Simulation summary

According to rev-vdW-DF2, B2NP [P-6m2] (at p = 1.5 GPa) has a volume of 12.5 Å³ per atom.
According to SevenNet-0 (machine-learned potential), ordered In0.75Al0.25P0.75As0.25 [Aem2] (ε_[010] = -1%, uniaxial) has a volume of 25.4 Å³ per atom.
At the PBE level, MoCo2NiSi8 [R3m] shows a volume of 13.7 Å³ per atom.
According to PBE, ZnWO4 [P2/c] (ε_[010] = -1%, uniaxial) has a volume of 11.4 Å³ per atom. As measured, unstrained ZnWO4 (P2/c) has a volume of 11.07 Å³/atom (293 K, diffraction).
At the r2SCAN level, ordered ScGa0.5Al0.5O3 [Cm] shows a volume of 11.0 Å³ per atom.
According to PBEsol, LuFe2O4 [R-3m] (FM) has a volume of 12.0 Å³ per atom. Experiment gives LuFe2O4 (R-3m) a volume of 12.34 Å³/atom (diffraction).
According to PBE, ScRu3Fe3P4 [P-6m2] has a volume of 12.8 Å³ per atom.
According to r2SCAN, ordered Ba0.5Sr0.5Zr0.5Ti0.5O3 [Pmmm] has a volume of 13.5 Å³ per atom.